Relaxed structures from a DFT study of Ga on La's site in LaAlO3 (R-3c)

They can include metastable forms and reference structures, such as a clean host or a free molecule. Learned potentials proposed many of the starting structures, and made any amorphous part.

A periodic cell (Al16GaLa15O48), relaxed in r2SCAN with forces of up to 0.14 eV/Å left:
80
Lattice="-5.3688 3.0997 8.7405 -5.3688 -3.0997 -8.7405 0 -6.1993 8.7405" pbc="T T T"
Al -5.369 -3.108 -8.706
Ga -5.06 -2.753 -4.863
Al -8.011 -1.612 -4.348
O -5.33 -4.307 -3.689
O -4.188 -2.012 -3.26
O -6.877 -2.321 -3.037
Al -5.42 -3.068 -2.118
O -3.957 -3.892 -1.295
O -6.599 -4.14 -1.117
La -8.086 -1.535 -1.055
La -2.68 -1.537 -1.08
La -5.345 -6.253 -1.045
O -5.461 -1.656 -0.89
Al -2.702 -4.648 -0.009
Al -5.376 0.011 0.035
O -2.67 -3.011 0.919
O -5.189 -7.668 0.95
O -7.849 -3.062 1.008
O -9.411 -0.893 0.979
O -4.15 -5.216 1.094
La -5.368 -3.084 1.143
O -1.439 -0.672 1.052
O -4.09 -0.752 1.187
O -6.783 -0.56 1.237
O -6.842 -5.596 1.255
Al -5.318 -6.253 2.199
Al -8.144 -1.54 2.176
Al -2.655 -1.546 2.193
O -9.373 -2.57 3.139
O -1.371 -2.493 3.145
O -3.829 -6.797 3.198
La -8.111 -4.619 3.237
O -4.04 -2.508 3.202
La -2.675 -4.61 3.27
O -6.729 -2.207 3.306
La -5.299 -0.022 3.292
O -6.312 -7.534 3.375
O -5.57 -4.751 3.394
O -2.823 -0.143 3.442
O -8.559 -0.013 3.36
Al -0.018 -3.047 4.299
Al -2.647 -7.665 4.365
Al -5.385 -3.086 4.39
O -7.929 -6.081 5.273
O -2.486 -6.098 5.379
O -5.23 -1.48 5.386
La -5.407 -6.083 5.515
O -4.065 -3.909 5.499
O -9.442 -3.735 5.537
La -8.041 -1.568 5.458
La -2.678 -1.532 5.473
O -6.865 0.666 5.474
O -4.142 0.985 5.465
O -6.736 -3.7 5.559
O -1.356 -3.611 5.55
Al -5.38 0.004 6.543
Al -8.05 -4.624 6.555
Al -2.668 -4.624 6.568
O -9.357 -5.57 7.532
O -3.974 -5.604 7.594
O -6.67 -5.444 7.597
O -1.283 -5.363 7.618
O -6.64 -0.949 7.618
O -3.932 -0.701 7.583
La -5.354 -3.068 7.677
O -5.53 1.499 7.672
O -8.13 -3.191 7.792
O -2.833 -3.177 7.771
Al -2.688 -1.572 8.758
O -5.258 -4.538 9.697
La -2.641 -4.725 9.837
La -5.413 0.064 9.823
La -8.06 -4.655 9.858
O -4.141 -2.092 9.861
O -6.813 -2.328 9.95
Al -5.346 -3.102 10.92
O -3.797 -3.87 11.867
O -6.575 -4.129 11.984
O -5.441 -1.702 12.198
La -5.343 -3.069 14.239

A periodic cell (Al16GaLa15O48, charge +2), relaxed in r2SCAN with forces of up to 0.13 eV/Å left:
80
Lattice="-5.3688 3.0997 8.7405 -5.3688 -3.0997 -8.7405 0 -6.1993 8.7405" pbc="T T T"
Ga -6.067 -3.099 -5.406
O -4.078 -2.985 -4.845
O -6.689 -2.63 -3.494
O -4.102 -2.308 -3.493
O -5.108 -4.799 -3.095
Al -5.4 -3.193 -2.207
O -5.506 -1.528 -1.26
La -5.367 -6.23 -1.076
O -6.676 -3.975 -1.129
O -3.94 -3.641 -1.056
La -8.045 -1.552 -1.113
La -2.637 -1.526 -1.062
Al -8.032 -4.673 -0.007
O -5.021 -7.651 0.99
O -9.278 -0.88 1.022
O -3.977 -0.901 0.961
O -6.729 -5.602 1.051
O -4.032 -5.2 1.121
O -7.81 -3.165 1.069
La -5.322 -3.128 1.056
O -2.383 -3.034 1.12
O -6.704 -0.661 1.191
O -1.203 -0.511 1.39
Al -8.027 -1.714 2.078
Al -5.302 -6.233 2.167
Al -2.677 -1.529 2.186
O -6.551 -7.326 3.186
O -5.609 -4.634 3.247
La -2.673 -4.592 3.246
O -9.296 -2.52 3.189
O -3.995 -2.435 3.193
O -3.885 -6.657 3.344
La -8.059 -4.665 3.262
La -5.317 -0.002 3.274
O -2.9 0.014 3.261
O -6.732 -2.075 3.366
O -1.227 -1.976 3.437
Al -2.643 -7.573 4.372
Al -10.691 -3.063 4.383
Al -5.374 -3.087 4.36
Al -2.704 1.54 4.376
O -6.831 0.586 5.3
O -7.78 -6.259 5.441
La -5.353 -6.138 5.422
O -9.38 -4.07 5.363
O -4.027 -3.997 5.368
O -6.704 -3.779 5.517
O -1.35 -3.808 5.491
La -8.067 -1.621 5.487
O -5.166 -1.557 5.463
La -2.7 -1.613 5.516
O -4.061 0.915 5.537
O -2.491 -6.243 5.557
Al -8.03 -4.672 6.536
Al -2.673 -4.652 6.561
Al -5.371 -0.018 6.556
O -9.358 -5.59 7.536
O -4.01 -5.501 7.574
O -8.231 -3.102 7.633
La -5.356 -3.088 7.649
O -2.838 -3.09 7.619
O -6.677 -0.891 7.574
O -6.69 -5.314 7.709
O -3.986 -0.649 7.707
O -5.575 1.543 7.702
O -1.322 -5.327 7.769
Al -5.341 -6.183 8.71
Al -8.018 -1.52 8.722
Al -10.665 -6.162 8.823
La -8.025 -4.608 9.742
O -5.163 -4.655 9.83
La -2.677 -4.62 9.798
O -6.72 -2.446 9.751
La -5.312 0.009 9.836
O -4.036 -2.215 9.872
Al -5.361 -3.097 10.9
O -6.704 -4.099 11.906
O -5.582 -1.525 11.986
O -3.977 -3.727 12.077
La -5.328 -3.063 14.234

A periodic cell (Al16GaLa15O48, charge -2), relaxed in r2SCAN:
80
Lattice="-5.3688 3.0997 8.7405 -5.3688 -3.0997 -8.7405 0 -6.1993 8.7405" pbc="T T T"
Al -5.368 -3.1 -8.721
Ga -5.369 -3.104 -5.461
Al -8.031 -1.561 -4.384
Al -2.7 -1.565 -4.383
O -5.226 -4.7 -3.214
O -6.82 -2.421 -3.214
O -4.052 -2.176 -3.21
Al -5.367 -3.101 -2.21
La -5.374 -6.199 -1.096
O -6.64 -4.009 -1.091
O -3.953 -3.749 -1.088
O -5.519 -1.557 -1.082
La -2.678 -1.555 -1.097
La -8.05 -1.55 -1.095
O -5.224 -7.695 1.015
O -9.42 -0.917 1.021
O -1.455 -0.679 1.021
O -6.794 -5.548 1.082
O -4.109 -5.278 1.098
O -7.889 -3.096 1.09
La -5.37 -3.103 1.091
O -2.533 -3.108 1.075
O -4.106 -0.917 1.095
O -6.773 -0.638 1.087
Al -5.37 -6.222 2.191
Al -8.07 -1.538 2.191
Al -2.663 -1.546 2.191
O -6.692 -7.011 3.27
O -3.921 -6.798 3.274
La -8.042 -4.669 3.274
O -5.522 -4.646 3.277
La -2.675 -4.635 3.275
O -9.299 -2.504 3.271
O -3.964 -2.466 3.265
O -1.329 -2.305 3.275
O -6.631 -2.204 3.272
O -8.091 -0.005 3.279
La -5.386 0.001 3.274
O -2.886 -0.008 3.279
Al -5.369 -3.102 4.371
Al -0.005 -3.082 4.359
La -5.369 -6.259 5.422
La -8.102 -1.526 5.422
La -2.637 -1.526 5.422
O -7.901 -6.187 5.464
O -2.515 -6.199 5.45
O -9.475 -4.015 5.454
O -4.114 -4.029 5.46
O -6.797 -3.715 5.466
O -1.423 -3.749 5.475
O -5.186 -1.549 5.455
O -6.774 0.64 5.468
O -4.103 0.917 5.458
Al -2.69 -4.657 6.554
Al -8.053 -4.643 6.555
Al -5.361 -0.007 6.553
O -9.323 -5.56 7.631
O -3.944 -5.577 7.64
O -6.627 -5.282 7.645
O -1.267 -5.3 7.636
La -5.369 -3.1 7.645
O -6.629 -0.927 7.64
O -3.945 -0.638 7.644
O -5.516 1.543 7.64
O -8.224 -3.106 7.65
O -2.854 -3.107 7.651
Al -5.361 -6.198 8.735
Al -8.054 -1.56 8.736
Al -2.691 -1.548 8.737
O -5.184 -4.645 9.823
O -6.8 -2.479 9.831
O -4.116 -2.166 9.834
La -8.103 -4.682 9.868
La -2.636 -4.683 9.869
La -5.367 0.054 9.869
Al -5.368 -3.102 10.918
O -6.627 -4.008 12.015
O -3.958 -3.746 12.017
O -5.521 -1.568 12.025
La -5.369 -3.103 14.2

A periodic cell (Al16GaLa15O48, charge -1, atomic moments summing to 0.8 μB), relaxed in r2SCAN with forces of up to 0.19 eV/Å left:
80
Lattice="-5.3688 3.0997 8.7405 -5.3688 -3.0997 -8.7405 0 -6.1993 8.7405" pbc="T T T"
Al -5.367 -3.099 -8.692
Ga -5.092 -2.911 -4.989
Al -5.376 -6.159 -4.403
Al -8.017 -1.569 -4.368
O -5.299 -4.45 -3.521
O -4.206 -2.094 -3.34
O -6.862 -2.329 -3.085
Al -5.398 -3.087 -2.155
O -3.922 -3.861 -1.262
La -5.355 -6.225 -1.067
O -6.592 -4.104 -1.1
La -8.074 -1.529 -1.059
La -2.677 -1.534 -1.07
O -5.432 -1.642 -0.945
Al -8.053 -4.655 0.015
Al -2.691 -4.644 0.005
O -5.261 -7.644 0.949
O -7.898 -3.036 1
O -2.665 -3.017 0.957
O -9.411 -0.851 1.044
O -1.46 -0.665 1.031
O -4.157 -5.22 1.085
La -5.372 -3.082 1.132
O -6.836 -5.504 1.23
O -4.104 -0.766 1.195
O -6.776 -0.577 1.169
Al -5.357 -6.233 2.209
Al -8.103 -1.535 2.192
Al -2.652 -1.533 2.202
O -3.858 -6.849 3.174
O -9.318 -2.565 3.209
O -3.989 -2.486 3.245
O -1.336 -2.447 3.167
La -8.074 -4.647 3.263
La -2.681 -4.616 3.285
O -6.667 -2.253 3.252
La -5.326 -0.006 3.28
O -6.515 -7.215 3.351
O -5.487 -4.706 3.386
O -8.292 -0.055 3.39
O -2.829 -0.097 3.411
Al -2.666 -7.709 4.363
Al -5.372 -3.083 4.388
O -7.986 -6.088 5.338
O -2.564 -6.116 5.377
O -5.267 -1.469 5.381
La -2.657 -1.522 5.441
La -5.409 -6.145 5.47
O -4.094 -3.897 5.542
O -6.769 -3.698 5.52
O -1.397 -3.656 5.528
La -8.047 -1.563 5.456
O -6.854 0.709 5.548
O -4.146 0.978 5.455
O -9.461 -3.799 5.565
Al -8.054 -4.628 6.569
Al -2.678 -4.633 6.575
Al -5.371 0.006 6.558
O -9.338 -5.568 7.593
O -3.952 -5.601 7.621
O -6.641 -5.431 7.57
O -1.265 -5.385 7.583
O -3.909 -0.717 7.554
La -5.352 -3.084 7.679
O -6.607 -0.951 7.657
O -5.471 1.493 7.706
O -8.117 -3.181 7.791
O -2.797 -3.179 7.785
Al -5.364 -6.186 8.76
O -5.277 -4.541 9.711
La -8.088 -4.669 9.868
La -2.613 -4.704 9.885
O -4.15 -2.088 9.852
La -5.394 0.085 9.868
O -6.828 -2.334 9.975
Al -5.359 -3.093 10.932
O -3.869 -3.847 11.885
O -6.579 -4.098 12.015
O -5.433 -1.671 12.189
La -5.358 -3.077 14.231

A periodic cell (Al16GaLa15O48, charge +2), relaxed in r2SCAN with forces of up to 0.14 eV/Å left:
80
Lattice="-5.3688 3.0997 8.7405 -5.3688 -3.0997 -8.7405 0 -6.1993 8.7405" pbc="T T T"
Ga -5.313 -2.724 -5.863
O -5.967 -3.332 -3.99
O -5.226 -4.519 -3.426
O -3.892 -2.191 -3.006
Al -5.243 -3.073 -2.083
O -6.765 -3.895 -1.332
La -8.082 -1.541 -1.052
O -5.592 -1.541 -1.139
La -2.671 -1.515 -1.078
La -5.36 -6.233 -1.028
O -4.095 -3.883 -0.975
Al -2.677 -4.632 0.014
Al -10.701 -0.007 0.024
O -9.287 -0.886 0.857
O -6.677 -5.57 1.017
O -2.506 -3.003 1.036
O -3.916 -0.78 0.97
O -7.818 -3.109 1.081
La -5.366 -3.085 1.127
O -5.087 -7.768 1.2
O -3.987 -5.3 1.233
O -6.664 -0.667 1.263
O -1.078 -0.615 1.537
Al -5.334 -6.158 2.228
Al -8.159 -1.536 2.185
Al -2.648 -1.54 2.264
O -9.497 -2.531 3.075
O -4.167 -2.404 3.122
O -8.708 0.046 3.231
O -6.595 -7.375 3.296
La -2.682 -4.66 3.271
La -8.112 -4.562 3.255
O -5.656 -4.638 3.288
La -5.371 -0.023 3.267
O -1.535 -2.47 3.446
O -6.864 -2.163 3.441
O -2.962 -0.046 3.368
O -4.077 -6.762 3.479
Al -2.753 -7.729 4.387
Al -5.405 -3.084 4.374
O -3.956 -3.93 5.331
O -6.654 0.672 5.281
O -7.822 -6.254 5.409
O -9.331 -3.804 5.376
La -2.72 -1.63 5.445
O -2.442 -6.169 5.496
La -5.327 -6.095 5.471
La -8.014 -1.519 5.482
O -5.206 -1.548 5.466
O -6.648 -3.797 5.602
O -3.868 0.844 5.613
O -1.208 -3.803 5.69
Al -8.05 -4.623 6.565
Al -2.668 -4.635 6.586
Al -5.364 -0.004 6.556
O -4.093 -5.463 7.528
O -9.498 -5.448 7.495
O -6.778 -0.839 7.517
O -8.202 -3.108 7.698
La -5.382 -3.062 7.677
O -2.855 -3.093 7.669
O -5.585 1.56 7.658
O -6.789 -5.386 7.75
O -4.091 -0.7 7.766
O -1.42 -5.375 7.901
Al -5.375 -6.173 8.736
Al -2.695 -1.541 8.732
La -7.995 -4.626 9.815
O -5.223 -4.608 9.791
La -2.727 -4.648 9.834
O -6.671 -2.335 9.768
La -5.39 0.002 9.822
O -3.99 -2.224 9.951
Al -5.388 -3.1 10.919
O -6.798 -4.033 11.878
O -4.059 -3.8 12.062
O -5.547 -1.651 12.106
Al -2.803 -4.625 13.014
Al -5.41 -0.045 13.042
La -5.39 -3.095 14.206

A periodic cell (Al16GaLa15O48), relaxed in r2SCAN with forces of up to 0.14 eV/Å left:
80
Lattice="-5.3688 3.0997 8.7405 -5.3688 -3.0997 -8.7405 0 -6.1993 8.7405" pbc="T T T"
Ga -6.312 -3.099 -5.467
O -6.608 -2.591 -3.58
O -5.074 -4.759 -3.13
O -3.925 -2.242 -3.149
Al -5.318 -3.14 -2.241
O -6.736 -3.947 -1.2
O -5.585 -1.54 -1.204
La -5.34 -6.195 -1.098
La -2.68 -1.571 -1.138
La -8.05 -1.527 -1.059
O -4.032 -3.718 -0.94
O -5.078 -7.637 0.933
O -3.971 -0.912 0.938
O -6.709 -5.53 1.027
O -9.298 -0.859 0.952
O -7.886 -3.102 1.079
La -5.395 -3.122 1.078
O -2.364 -3.06 1.116
O -6.639 -0.732 1.142
O -3.999 -5.242 1.201
O -1.234 -0.506 1.387
Al -5.321 -6.257 2.159
Al -2.744 -1.587 2.155
Al -8.061 -1.519 2.198
O -6.64 -7.329 3.102
O -9.327 -2.469 3.21
O -4.001 -2.498 3.169
O -3.954 -6.83 3.328
O -5.585 -4.744 3.316
La -2.68 -4.698 3.268
La -8.044 -4.601 3.275
O -6.675 -2.271 3.32
O -8.033 -0.001 3.271
La -5.44 -0.003 3.274
O -2.953 -0.002 3.27
O -1.266 -1.965 3.443
Al -8.06 1.518 4.341
Al -5.366 -3.13 4.364
Al -10.689 -3.042 4.384
O -9.369 -4.058 5.34
La -5.292 -6.252 5.418
O -7.734 -6.239 5.43
O -4.014 -3.97 5.377
La -8.052 -1.524 5.408
O -5.167 -1.531 5.428
O -6.642 0.732 5.399
O -2.512 -6.197 5.46
O -1.336 -3.771 5.516
La -2.717 -1.601 5.525
O -6.697 -3.749 5.558
O -3.97 0.909 5.604
Al -8.035 -4.661 6.543
Al -2.687 -4.656 6.544
Al -5.365 0.007 6.575
O -9.402 -5.579 7.486
O -6.735 -0.893 7.525
O -4.046 -5.512 7.551
O -8.264 -3.101 7.641
La -5.425 -3.098 7.645
O -2.863 -3.103 7.642
O -1.366 -5.353 7.743
O -4.045 -0.69 7.726
O -5.584 1.536 7.745
O -6.733 -5.307 7.756
Al -5.363 -6.208 8.705
Al -8.034 -1.54 8.739
Al -2.687 -1.546 8.736
Al -10.688 -6.16 8.783
O -6.7 -2.453 9.727
La -2.718 -4.608 9.755
La -8.056 -4.684 9.866
O -5.166 -4.672 9.857
O -4.01 -2.23 9.909
La -5.295 0.041 9.856
Al -5.365 -3.072 10.917
O -6.674 -3.933 11.958
O -5.586 -1.46 11.969
O -4.003 -3.704 12.115
Al -2.745 -4.614 13.129
La -5.392 -3.083 14.208

A periodic cell (Al16GaLa15O48, charge -1, atomic moments summing to 0.8 μB), relaxed in r2SCAN with forces of up to 0.15 eV/Å left:
80
Lattice="-5.3688 3.0997 8.7405 -5.3688 -3.0997 -8.7405 0 -6.1993 8.7405" pbc="T T T"
Al -5.374 -3.089 -8.712
Ga -5.532 -3.46 -4.998
Al -2.716 -1.57 -4.398
O -6.609 -2.511 -3.544
O -5.098 -4.611 -3.343
O -3.954 -2.194 -3.122
Al -5.341 -3.08 -2.176
O -6.747 -3.966 -1.267
O -5.623 -1.524 -1.162
La -5.359 -6.207 -1.091
La -8.085 -1.536 -1.083
La -2.657 -1.53 -1.094
O -4.067 -3.748 -0.965
O -6.672 -5.492 0.94
O -9.361 -0.902 0.934
O -5.221 -7.683 0.993
O -4.063 -0.955 0.961
O -1.418 -0.712 1.01
O -7.844 -3.092 1.07
La -5.368 -3.107 1.106
O -3.991 -5.349 1.157
O -2.47 -3.136 1.166
O -6.715 -0.655 1.158
Al -5.375 -6.234 2.174
Al -8.086 -1.529 2.187
Al -2.67 -1.504 2.158
O -6.818 -6.908 3.156
O -5.52 -4.609 3.219
O -9.357 -2.514 3.177
O -3.977 -2.397 3.237
La -5.393 0.029 3.235
O -2.936 0.073 3.161
La -8.032 -4.66 3.258
La -2.718 -4.681 3.254
O -6.687 -2.208 3.341
O -8.187 -0.015 3.286
O -4.018 -6.797 3.364
O -1.266 -2.033 3.381
Al -10.708 -3.132 4.349
Al -5.36 -3.107 4.358
O -6.655 0.68 5.34
La -5.354 -6.236 5.412
O -2.469 -6.192 5.443
O -9.401 -4.035 5.355
O -4.023 -3.999 5.36
La -7.993 -1.529 5.421
O -7.836 -6.267 5.519
O -6.71 -3.802 5.502
O -1.341 -3.709 5.507
O -5.213 -1.58 5.495
La -2.737 -1.561 5.461
O -3.945 0.804 5.535
Al -2.686 -4.646 6.534
Al -5.361 0.002 6.549
Al -8.044 -4.653 6.551
O -4.035 -5.542 7.539
O -9.393 -5.506 7.569
O -8.243 -3.057 7.579
O -2.892 -3.087 7.615
O -6.748 -0.826 7.556
O -5.512 1.578 7.585
O -1.334 -5.29 7.679
La -5.386 -3.118 7.654
O -4.059 -0.671 7.75
O -6.717 -5.262 7.759
Al -5.375 -6.191 8.72
Al -8.045 -1.552 8.734
Al -2.686 -1.544 8.722
O -6.678 -2.463 9.684
O -5.12 -4.661 9.841
La -2.615 -4.659 9.829
La -5.354 0.044 9.836
La -8.126 -4.688 9.868
O -3.995 -2.215 9.93
Al -5.372 -3.094 10.905
O -6.748 -3.973 11.89
O -5.622 -1.51 11.966
O -4.092 -3.724 12.162
Al -2.668 -4.65 13.052
La -5.365 -3.122 14.211

A periodic cell (Al16GaLa15O48, charge -1, atomic moments summing to 0.8 μB), relaxed in r2SCAN with forces of up to 0.12 eV/Å left:
80
Lattice="-5.3688 3.0997 8.7405 -5.3688 -3.0997 -8.7405 0 -6.1993 8.7405" pbc="T T T"
Ga -5.034 -3.707 -5.333
Al -7.998 -1.58 -4.405
Al -2.716 -1.579 -4.388
O -5.129 -4.563 -3.446
O -6.779 -2.389 -3.23
O -4.026 -2.112 -3.152
Al -5.345 -3.089 -2.226
O -6.628 -4.089 -1.204
La -5.349 -6.232 -1.086
O -3.958 -3.819 -1.114
La -8.041 -1.563 -1.121
La -2.659 -1.564 -1.103
O -5.542 -1.619 -1.017
Al -5.346 -0.021 -0.009
O -5.215 -7.698 0.977
O -6.728 -5.526 1.04
O -7.823 -3.086 1.026
O -1.455 -0.671 0.985
O -4.05 -5.31 1.112
La -5.32 -3.145 1.076
O -2.499 -3.121 1.059
O -9.444 -0.942 1.052
O -4.091 -0.928 1.09
O -6.771 -0.583 1.158
Al -5.358 -6.258 2.184
Al -8.024 -1.58 2.152
Al -2.627 -1.538 2.163
O -6.725 -6.99 3.222
O -9.334 -2.513 3.2
O -1.181 -2.177 3.222
O -3.938 -6.806 3.288
La -8.006 -4.716 3.257
La -2.693 -4.684 3.26
O -5.504 -4.649 3.259
O -3.901 -2.49 3.252
O -6.628 -2.206 3.277
O -8.364 -0.097 3.347
La -5.32 -0.007 3.255
O -2.877 -0.022 3.273
Al -5.333 -3.122 4.357
La -5.37 -6.278 5.396
O -7.91 -6.186 5.43
O -2.437 -6.18 5.388
O -4.074 -4.036 5.44
O -5.173 -1.569 5.432
La -2.64 -1.513 5.409
O -6.744 0.617 5.404
O -9.45 -3.986 5.45
O -6.754 -3.748 5.475
O -1.393 -3.671 5.475
La -7.989 -1.583 5.478
O -4.056 0.878 5.474
Al -8.035 -4.676 6.547
Al -2.665 -4.671 6.531
Al -5.34 -0.033 6.532
O -9.318 -5.6 7.608
O -3.942 -5.638 7.576
O -6.626 -5.345 7.636
O -1.246 -5.326 7.594
La -5.329 -3.156 7.64
O -6.634 -0.951 7.592
O -3.945 -0.692 7.646
O -5.506 1.503 7.627
O -8.193 -3.154 7.66
O -2.85 -3.165 7.679
Al -8.029 -1.587 8.725
Al -2.657 -1.577 8.714
Al -5.362 3.077 8.756
La -8.115 -4.686 9.843
O -5.13 -4.642 9.767
O -6.736 -2.471 9.796
La -5.362 -0.018 9.79
La -2.589 -4.701 9.867
O -4.052 -2.167 9.883
Al -5.357 -3.138 10.902
O -6.677 -4.116 11.912
O -3.997 -3.794 12.033
O -5.558 -1.616 12.046
Al -5.355 -0.067 13.092
La -5.331 -3.158 14.197

A periodic cell (Al16GaLa15O48), relaxed in r2SCAN with forces of up to 0.20 eV/Å left:
80
Lattice="-5.3688 3.0997 8.7405 -5.3688 -3.0997 -8.7405 0 -6.1993 8.7405" pbc="T T T"
Ga -4.865 -3.954 -5.476
Al -7.997 -1.577 -4.408
Al -2.732 -1.571 -4.368
O -5.163 -4.459 -3.589
O -6.813 -2.321 -3.157
O -4.054 -2.05 -3.151
Al -5.333 -3.07 -2.252
O -6.581 -4.102 -1.204
O -3.918 -3.884 -1.215
La -5.357 -6.242 -1.072
La -8.012 -1.568 -1.15
La -2.671 -1.559 -1.112
O -5.472 -1.662 -0.96
Al -5.36 -0.023 -0.012
Al -0.032 -0.01 0.029
O -5.327 -7.658 0.942
O -7.943 -3.02 0.929
O -1.557 -0.613 0.916
O -2.572 -3.082 1.023
O -6.763 -5.425 1.136
O -4.087 -5.312 1.061
La -5.317 -3.146 1.062
O -6.882 -0.554 1.094
O -4.175 -0.882 1.193
O -9.655 -0.854 1.374
Al -7.965 -1.617 2.142
Al -2.631 -1.514 2.146
Al -5.365 -6.256 2.187
O -6.544 -2.251 3.15
O -1.039 -2.11 3.085
O -3.904 -6.874 3.194
O -6.688 -6.991 3.27
La -7.995 -4.748 3.253
O -5.402 -4.68 3.306
La -2.698 -4.702 3.265
O -9.23 -2.594 3.264
O -3.807 -2.5 3.313
La -5.303 -0.008 3.256
O -2.814 -0.042 3.312
O -8.365 -0.147 3.425
Al -5.32 -3.117 4.351
O -2.517 -6.12 5.332
La -5.37 -6.251 5.405
O -8.027 -6.156 5.394
O -6.808 -3.75 5.403
O -1.443 -3.612 5.408
O -5.275 -1.529 5.369
La -2.657 -1.495 5.415
O -4.093 0.882 5.442
O -4.123 -3.965 5.548
La -7.974 -1.593 5.512
O -6.782 0.688 5.509
O -9.519 -3.934 5.595
Al -2.658 -4.662 6.53
Al -5.336 -0.035 6.534
Al -8.035 -4.684 6.564
O -6.564 -5.414 7.511
O -1.174 -5.381 7.468
O -3.911 -0.778 7.539
O -3.889 -5.638 7.639
La -5.311 -3.183 7.631
O -6.591 -0.962 7.637
O -9.245 -5.636 7.742
O -8.084 -3.189 7.71
O -2.742 -3.211 7.74
O -5.387 1.459 7.729
Al -8.029 -1.589 8.726
Al -2.654 -1.577 8.696
O -5.243 -4.612 9.721
La -5.371 -0.092 9.749
La -8.109 -4.645 9.846
O -4.092 -2.177 9.832
La -2.635 -4.669 9.859
O -6.782 -2.404 9.899
Al -5.37 -3.144 10.907
O -3.966 -3.846 11.946
O -6.651 -4.144 11.964
O -5.501 -1.645 12.098
Al -5.342 -0.102 13.115
La -5.347 -3.167 14.194
